{"compound": "rutile germanium oxide", "system": "+2% uniaxial strain along [100]", "method": "DFT (PBEsol)", "remark": "without LO-TO splitting", "top optical phonon [cm⁻¹]": 807, "observed": "unstrained GeO2 (rutile-type, P42/mnm): highest zone-centre phonon 873 cm⁻¹ (300 K, micro-Raman spectroscopy)"}
{"compound": "Ta2Nb3N5", "space_group": "Immm", "method": "MACE-MPA-0 (machine-learned potential)", "remark": "without LO-TO splitting", "top optical phonon [cm⁻¹]": 524}
{"compound": "ZnMg2O3", "space_group": "P-3m1, No. 164", "system": "-2.4% uniaxial strain along [0001]", "method": "r2SCAN meta-GGA", "remark": "without LO-TO splitting", "top optical phonon [cm⁻¹]": 642}
{"compound": "GaMn3", "space_group": "Pm-3n, No. 223", "method": "MACE-MPA-0 (machine-learned potential)", "remark": "not the ground state; without LO-TO splitting", "top optical phonon [cm⁻¹]": 240}